formula, space group, system, method, remark, result, measured
CdHgS2, #122, -, PET-OMAD-S (machine-learned potential), -, average lattice thermal conductivity at room temperature 1.466 W/(m·K); basal-plane (⊥ c) lattice thermal conductivity at room temperature 1.458 W/(m·K); c-axis component of the lattice thermal conductivity tensor at room temperature 1.480 W/(m·K); orientation-averaged phonon thermal conductivity at room temperature for isotopically pure material 1.474 W/(m·K), -
wurtzite MgSe, -, -, PET-OMAD-S (machine-learned potential), -, average lattice thermal conductivity at room temperature 11.93 W/(m·K); basal-plane (⊥ c) lattice thermal conductivity at room temperature 11.49 W/(m·K); c-axis component of the lattice thermal conductivity tensor at room temperature 12.82 W/(m·K); orientation-averaged phonon thermal conductivity at room temperature for isotopically pure material 12.52 W/(m·K), -
AlLi5O4, #10, -, r2SCAN, -, average lattice thermal conductivity at room temperature 5.442 W/(m·K); orientation-averaged phonon thermal conductivity at room temperature for isotopically pure material 5.484 W/(m·K), -
AsGa2P, #115, 3:3 superlattice, PBEsol, -, average lattice thermal conductivity at room temperature 28.22 W/(m·K); basal-plane (⊥ c) lattice thermal conductivity at room temperature 31.73 W/(m·K); c-axis component of the lattice thermal conductivity tensor at room temperature 21.20 W/(m·K); orientation-averaged phonon thermal conductivity at room temperature for isotopically pure material 28.89 W/(m·K), "GaP0.5As0.5 (alloy, F-43m): thermal conductivity = 0.14 W/(cm K) (polycrystal, 273 K, Te-, Se- or Si-doped, n = 2-4e18 cm-3)"
akimotoite (MgSiO3), R-3, +4.5% uniaxial strain along [0001], PET-OMAD-S (machine-learned potential), -, average lattice thermal conductivity at room temperature 15.72 W/(m·K); basal-plane (⊥ c) lattice thermal conductivity at room temperature 18.09 W/(m·K); c-axis component of the lattice thermal conductivity tensor at room temperature 10.98 W/(m·K); orientation-averaged phonon thermal conductivity at room temperature for isotopically pure material 15.94 W/(m·K), "unstrained MgSiO3 (enstatite, Pbca): thermal conductivity = 4.34 W/(m K) (293 K), thermal conductivity = 4.47 W/(m K) (293 K)"
GeO2, #33, -, r2SCAN, doubtful, average lattice thermal conductivity at room temperature 7.481 W/(m·K); orientation-averaged phonon thermal conductivity at room temperature for isotopically pure material 7.550 W/(m·K), "GeO2 (P42/mnm): thermal conductivity = 52.9 W/(m K) (film, 1100 nm, along c, 300 K, time-domain thermoreflectance)"
rutile-type O2Si, -, -, PET-OMAD-S+D3(BJ) (machine-learned potential), -, average lattice thermal conductivity at room temperature 93.20 W/(m·K); basal-plane (⊥ c) lattice thermal conductivity at room temperature 74.83 W/(m·K); c-axis component of the lattice thermal conductivity tensor at room temperature 129.9 W/(m·K); orientation-averaged phonon thermal conductivity at room temperature for isotopically pure material 95.44 W/(m·K), "thermal conductivity = 80 W/(m K) (single crystal, 295 K, time-domain thermoreflectance)"
hexagonal LiO, #194, +0.8% (0001) biaxial strain, PET-OMat-S (machine-learned potential), -, average lattice thermal conductivity at room temperature 4.638 W/(m·K); basal-plane (⊥ c) lattice thermal conductivity at room temperature 4.792 W/(m·K); c-axis component of the lattice thermal conductivity tensor at room temperature 4.329 W/(m·K); orientation-averaged phonon thermal conductivity at room temperature for isotopically pure material 4.675 W/(m·K), -
AlN, #216, +1.5% [111] uniaxial strain, PET-OMat-S (machine-learned potential), -, average lattice thermal conductivity at room temperature 252.4 W/(m·K); basal-plane (⊥ c) lattice thermal conductivity at room temperature 256.6 W/(m·K); c-axis component of the lattice thermal conductivity tensor at room temperature 244.1 W/(m·K); orientation-averaged phonon thermal conductivity at room temperature for isotopically pure material 252.8 W/(m·K), "unstrained AlN (P63mc): thermal conductivity = 180 W/(m K) (ceramic, sintered), thermal conductivity = 285 W/(m K) (300 K), thermal conductivity = 170 W/(m K) (packaging material)"
Cd2MgS3, #71, shear strain of +1.5% between the [010] and [001] directions, PET-OMat-S (machine-learned potential), -, average lattice thermal conductivity at room temperature 1.877 W/(m·K); orientation-averaged phonon thermal conductivity at room temperature for isotopically pure material 1.882 W/(m·K), -
CdO, F-43m, at 6 GPa, PET-OMat-S (machine-learned potential), -, average lattice thermal conductivity at room temperature 11.43 W/(m·K); orientation-averaged phonon thermal conductivity at room temperature for isotopically pure material 11.82 W/(m·K), -
HfO4Sn, #119, -0.8% (110) biaxial strain, PET-OMAD-S (machine-learned potential), -, average lattice thermal conductivity at room temperature 16.92 W/(m·K); basal-plane (⊥ c) lattice thermal conductivity at room temperature 20.81 W/(m·K); c-axis component of the lattice thermal conductivity tensor at room temperature 9.145 W/(m·K); orientation-averaged phonon thermal conductivity at room temperature for isotopically pure material 17.11 W/(m·K), -